ordered Mg₀.₆Zn₀.₃Hg₀.₁S₀.₂Te₀.₈ (Cm, monoclinic), -2% biaxial strain parallel to (100) by hybrid DFT (HSE06) => volume 30 Å³ per atom
Cu₃Pt₂Ir₂ (C2/m, monoclinic) by PET-OMat-S (machine-learned potential) => volume 14 Å³ per atom
In₂Sb₂Al₃As₇ (R3m, rhombohedral) by DFT (r2SCAN) => volume 28 Å³ per atom
InCo (Pm-3m, cubic) by vdW-DF-cx => volume 15 Å³ per atom
TiO2 (P63/mmc) by hybrid DFT (HSE06) => volume 24 Å³ per atom [experiment: TiO2 (P42/mnm): volume 10.39 Å³/atom (diffraction)]
m-zirconium oxide by DFT-PBEsol => volume 12 Å³ per atom [experiment: volume 11.73 Å³/atom (298 K, diffraction)]
ordered Mg₀.₅Cd₀.₅Sn₂O₃ (Pm, monoclinic), +1% biaxial strain parallel to (001) by MACE-MPA-0+D3(BJ) (machine-learned potential) => volume 18 Å³ per atom
Pb₄CuS₂Te₃ (I4mm, tetragonal) by PET-OMat-S (machine-learned potential) => volume 30 Å³ per atom
Pd₄Au₃ (I4/mmm, tetragonal) by PET-OMat-S (machine-learned potential) => volume 17 Å³ per atom
GaCa₂NaO₄ (I-42m, tetragonal) by DFT (r2SCAN) => volume 15 Å³ per atom
Ag₃Ca₄Ge (R-3m, rhombohedral), at 4.5 GPa by DFT (r2SCAN) => volume 23 Å³ per atom
Fe₄CoTi (F-43m, cubic) by PET-OMat-S (machine-learned potential) => volume 12 Å³ per atom
NbLa₂LiO₆ (P2₁/c, monoclinic) by hybrid DFT (HSE06) => volume 13 Å³ per atom
C7H5FO2 (P21) by HSE06+D3 => volume 10 Å³ per atom
BiInPd₃Ni (P3m1, trigonal) by PET-OMat-S (machine-learned potential) => volume 17 Å³ per atom
β-GaSe (P63/mmc), -2% uniaxial strain along [11-20] by r2SCAN+D3(BJ) => volume 24 Å³ per atom [experiment: unstrained GaSe (P63/mmc): volume 24.13 Å³/atom (diffraction)]